At the hybrid DFT (HSE06) level, BaS2 [Immm] (+1.2% biaxial strain in the (010) plane) (remark: without LO-TO splitting) shows a highest-frequency Γ mode without LO–TO splitting of 504 cm-1. Experimentally, BaS2 (C2/c) has a highest zone-centre phonon of 474 cm⁻¹ (nanostructure, Raman).
At the MACE-MPA-0 (machine-learned potential) level, MgHf3P4 [Pm-3m] (remark: without LO-TO splitting) shows a highest-frequency Γ mode without LO–TO splitting of 320 cm-1.